According to PET-OMat-S (machine-learned potential), TiTaO4 in Pmn21 (-2% biaxial strain in the (100) plane) has an average volume per atom of 11.2 Å^3/atom. At the SCAN level, L21 LaAg2In ((110)-plane biaxial strain: +3%) shows an average volume per atom of 23.7 Å^3/atom. When unstrained LaAg2In (Fm-3m) is measured, the volume is 22.90 Å³/atom (diffraction). At the revPBE level, IrCu2Al3 in Fmm2, no. 42 (pressurized to 6 GPa) shows an average volume per atom of 13.7 Å^3/atom. At the PET-OMat-S+D3(BJ) (machine-learned potential) level, YLuAl2O6 in P-3m1, no. 164 shows an average volume per atom of 11.5 Å^3/atom. At the GGA-PBE level, SrGaGeH in P3m1 (+2% biaxial strain in the (10-10) plane) shows an average volume per atom of 20.4 Å^3/atom. At the GGA-PBEsol level, NbTi2TaSi4 in Pmmm (at 16 GPa) shows an average volume per atom of 13.7 Å^3/atom. At the r²SCAN level, B1 barium monoselenide shows an average volume per atom of 36.7 Å^3/atom. In the lab, it shows a volume of 35.94 Å³/atom (diffraction). At the GGA-PBEsol level, Ca2HfPtO6 in C2/m, no. 12 shows an average volume per atom of 11.8 Å^3/atom. At the GFN1-xTB (tight binding) level, zinc-blende Si0.5Sn0.5 shows an average volume per atom of 27.5 Å^3/atom. At the PET-OMat-S (machine-learned potential) level, HfNb2O6 in C222, no. 21 shows an average volume per atom of 24.5 Å^3/atom. According to r²SCAN, Ti2WSi2Ge4 in C2 (+2.4% uniaxial strain along [010]) has an average volume per atom of 15.1 Å^3/atom. According to PBE+D3(BJ), WReSe4 in Cm, no. 8 ((100)-plane biaxial strain: +0.8%) has an average volume per atom of 19.9 Å^3/atom. At the r²SCAN level, B2 TiPd in Pm-3m shows an average volume per atom of 15.8 Å^3/atom. In the lab, it shows a volume of 16.08 Å³/atom (diffraction). At the CHGNet 0.3.0 (machine-learned potential) level, rock-salt aluminium nitride shows an average volume per atom of 8.4 Å^3/atom. In the lab, AlN (P63mc) shows a volume of 10.43 Å³/atom (diffraction). According to TPSS, PtIrGe2 in Pmc21 (+1.6% biaxial strain in the (001) plane) has an average volume per atom of 16.4 Å^3/atom. At the EAM (force field) level, FeCoPdNi in Pmmm, no. 47 ((100)-plane biaxial strain: -1.5%) shows an average volume per atom of 12.2 Å^3/atom. At the PET-OMAD-S (machine-learned potential) level, ordered Hf0.5Zr0.5N in R-3m, no. 166 ((0001)-plane biaxial strain: -0.75%) shows an average volume per atom of 11.5 Å^3/atom. According to PET-OMAD-S (machine-learned potential), SnSi2Ge3 in P3m1, no. 156 ((0001)-plane biaxial strain: +3%) has an average volume per atom of 24.5 Å^3/atom. According to DFT-LDA, PdGeAs in F-43m, no. 216 has an average volume per atom of 17.8 Å^3/atom. According to GGA-PBEsol, trigonal tellurium in P3221, no. 154 has an average volume per atom of 32.1 Å^3/atom. In the lab, Te (P3221) shows a volume of 33.99 Å³/atom (diffraction). According to PET-MAD-S 1.6 (machine-learned potential), ordered Hf0.5Zr0.5B in P4/mmm, no. 123 has an average volume per atom of 14.4 Å^3/atom. According to GGA-PBEsol, CdZnW2O8 in P2 (-1% biaxial strain in the (001) plane) has an average volume per atom of 11.7 Å^3/atom. At the GGA-PBE level, ordered Si0.5Ge0.5 in R3m, no. 160 shows an average volume per atom of 22.1 Å^3/atom. At the PET-OMAD-S (machine-learned potential) level, sigma-Ta2Al (pressurized to 10 GPa) shows an average volume per atom of 15.8 Å^3/atom.